First-principles data

SevenNet-0 (machine-learned potential) predicts that Na₂Cd₂F₄BrCl [I4mm] has a ΔH_f of -2.03 eV/atom.

SOGGA11 predicts that WTaGeSi₃ [Cm] has a ΔH_f of -0.21 eV/atom.

HSE06 gives the Ru-Ni-Al compound Ru₃Ni₂Al₅ [P2/m] a ΔH_f of -0.89 eV/atom.

PET-MAD-S 1.6 (machine-learned potential) gives ordered YAs₀.₂₅Sb₀.₇₅ [Cmmm] a ΔH_f of -1.49 eV/atom.

HSE06 predicts that hexagonal zinc metatitanate (remark: doubtful: it includes the strain energy of another functional's geometry) has a ΔH_f of -2.57 eV/atom. Experiment gives it a formation enthalpy of -309.1 kcal/mol (298 K).

r2SCAN predicts that silver manganese gallium telluride (AgMn₂GaTe₄) [I4̄2m] has a ΔH_f of -0.47 eV/atom.

LAK predicts that LaNi4Al [Cmmm] (remark: doubtful: it includes the strain energy of another functional's geometry) has a ΔH_f of -0.34 eV/atom. In the lab, LaNi4Al (alloy, P6/mmm) shows a formation enthalpy of -283.2 kJ/mol (298.15 K, solution calorimetry in HCl).

SevenNet-l3i5 (machine-learned potential) predicts that the Ba-Mg-Ag compound Ba₂Mg₃Ag [R3̄m] has a ΔH_f of -0.11 eV/atom.

PET-OMat-S (machine-learned potential) predicts that MnFeAl2 [Fm-3m] has a ΔH_f of -0.29 eV/atom.

PBEsol predicts that the Rh-Zn-Al compound Rh₂ZnAl [P4/mmm] has a ΔH_f of -0.79 eV/atom.

OFR2 gives CdSnAsSb [R3m] a ΔH_f of -0.08 eV/atom.

HSE06 predicts that the Ba-Rh-Ga compound Ba₂Rh₂Ga [R3̄m] has a ΔH_f of -0.58 eV/atom.

r2SCAN gives the Ba-Mg-Au-Zn compound BaMgAu₂Zn₂ [P3̄m1] a ΔH_f of -0.55 eV/atom.

PBEsol predicts that WMoSi4C6 [P3m1] has a ΔH_f of 0.12 eV/atom.

HSE06 predicts that La₃SbBiAs [C2/c] has a ΔH_f of -1.52 eV/atom.

MACE-MPA-0 (machine-learned potential) gives ordered KIn₀.₅Ga₀.₅S₂ [I4̄] a ΔH_f of -0.97 eV/atom.